* (001)-oriented cubic CoPTe surface (P2₁3), slab thickness = 5.8 Å: WC (remark: doubtful: the gap is so narrow that the bands may be crossed or inverted) theoretical minimum direct energy gap 0.134 eV
* orthorhombic RbLiBr₂ (Immm): HSE12s theoretical minimum direct energy gap 5.486 eV
* (112̄0)-oriented rhombohedral InGa₂BAs₄ surface (R3m), slab thickness = 9.8 Å: HSE theoretical minimum direct energy gap 1.224 eV
* (100)-oriented monoclinic Pb₄SnSe₅ surface (C2/m), slab thickness = 6.2 Å: HSE theoretical minimum direct energy gap 0.994 eV
* LiZrRhSn (F-43m), (110) surface, 4.5 Å film: r2SCAN+rVV10 theoretical minimum direct energy gap 0.378 eV
* Bi2OS2 (C2/m): HISS+SOC theoretical minimum direct energy gap 1.844 eV [experiment: Bi2OS2 (P4/nmm): optical gap = 0.99 eV (from a Tauc plot that assumes a direct transition, at an unstated temperature, by diffuse reflectance, on a powder)]
* trigonal AlAsSiS (P3m1): HSE06+D3 theoretical minimum direct energy gap 2.874 eV, hole conductivity effective mass (directional harmonic mean) 0.542 m_0
* (010)-oriented orthorhombic Cu₂O₃ surface (Fdd2), slab thickness = 5.9 Å: GGA-PBEsol (remark: doubtful: the gap is so narrow that the bands may be crossed or inverted) theoretical minimum direct energy gap 0.218 eV
* tetragonal SrH₄N₂ (I4₁/amd): HSE theoretical minimum direct energy gap 3.891 eV
* SrCa3Ge2 (Pmc21), (110) surface, 12.8 Å film: HSE theoretical minimum direct energy gap 0.535 eV
* (0001)-oriented trigonal Cs₂ThI₆ surface (P3̄m1), slab thickness = 20.5 Å: HISS theoretical minimum direct energy gap 4.407 eV
* (112̄0)-oriented rhombohedral Cd₅S₂Se₃ surface (R3m), slab thickness = 4.2 Å: HISS theoretical minimum direct energy gap 3.224 eV
* (010)-oriented monoclinic K₂CdSbH surface (P2₁/m), slab thickness = 4.8 Å: HSE theoretical minimum direct energy gap 2.130 eV
* MgZn2SSe2 (P3m1), (11-20) surface, 8.0 Å film: HSEsol theoretical minimum direct energy gap 3.223 eV
* (110)-oriented tetragonal NaTaN₂ surface (I4̄2d), slab thickness = 3.8 Å: HISS theoretical minimum direct energy gap 2.736 eV
* CdGaSbSe (R3m), (11-20) surface, 10.8 Å film: HISS+SOC theoretical minimum direct energy gap 1.855 eV
* monoclinic CuAlSSe (Cc): HSE theoretical minimum direct energy gap 2.675 eV, hole conductivity effective mass (directional harmonic mean) 0.554 m_0
* (101)-oriented tetragonal Cu₂O surface (P4₃2₁2), slab thickness = 10.5 Å: HSE (remark: doubtful: the cells may differ in a second way, such as a distortion that only some of them made, so their differences needn't come from the stated change) theoretical minimum direct energy gap 1.752 eV [experiment: bulk Cu2O (cuprite, Pn-3m): band gap = 2.1 eV]
* monoclinic Mo₂S₃Te (P2/m): N12-SX theoretical minimum direct energy gap 1.748 eV
* SrGeV2O8 (C2/m), (100) surface, 8.4 Å film: GGA-PBEsol theoretical minimum direct energy gap 1.395 eV
* Al5P2As3 (C2), (100) surface, 13.3 Å film: HISS+SOC theoretical minimum direct energy gap 1.254 eV
* (100)-oriented tetragonal BaZnTiSe₄ surface (P4/nbm), slab thickness = 12.2 Å: r²SCAN theoretical minimum direct energy gap 2.095 eV
* orthorhombic TaO₂I (Cmcm), isolated sheet, 1 ML: HSE12s theoretical minimum direct energy gap 1.976 eV, hole conductivity effective mass (directional harmonic mean) 0.602 m_0
* (110)-oriented orthorhombic SnGe₂ surface (Imma), 9.9 Å slab, dangling bonds saturated with H: r²SCAN theoretical minimum direct energy gap 1.332 eV